Formula; Symmetry; System; Method; Bulk modulus B_0 [GPa]; observed
ordered Ba₀.₇₅Sr₀.₂₅B₂O₄; Pnc2; -; r2SCAN+rVV10; 70; -
Zr₂TiO₃; P6̄2m; -; DFT (r2SCAN); 220; -
Ti₃NbAl₂; P3̄m1; -; DFT (r2SCAN); 130; -
CrMn2C2; Pnma; no spin; DFT (PBE); 336; -
TiVN2; I41/amd; no spin; DFT (r2SCAN); 331; -
Tl₂HgTiTe₄; I4̄2m; -; r2SCAN+rVV10; 28; -
rhombohedral cuprous ferrite; -; -; r2SCAN+U; 161; bulk modulus 148 GPa (powder, high-pressure X-ray diffraction)
YPtAl; Pnma; -; DFT (r2SCAN); 121; -
BaPtP; P-6m2; -; DFT (r2SCAN); 85; -
V₃BN; Cmcm; -; DFT (r2SCAN); 286; -
LuAuIn; F4̄3m; -; DFT (r2SCAN); 88; -
K₃Au₃Bi₂; R3̄m; -; r2SCAN+rVV10; 24; -
SmPd₂In; Fm3̄m; -; DFT (PBE); 97; -
NbCo₃B₂; P6/mmm; -; DFT (r2SCAN); 292; -
Nd₃MgRu₂; P4/mmm; -; DFT (PBE); 56; -
YCdSn; P6₃/mmc; -; DFT (r2SCAN); 63; -
ScNbS₂; R3̄m; treated as non-magnetic; DFT (r2SCAN); 134; -
PaP2; C2/m; -; DFT (r2SCAN); 105; -
LiWSe₂; P1̄; -; DFT (r2SCAN); 75; -
Sn₂VWO₆; P1; -; r2SCAN+rVV10; 43; -
Ca3GdSi8; P-4m2; -; DFT (r2SCAN); 72; -
CoNiBe2; P4/mmm; -; DFT (r2SCAN); 208; -
VTcOsGe; F4̄3m; -; DFT (r2SCAN); 284; -
silver bismuth disulfide; R3̄m; -; r2SCAN+rVV10; 73; -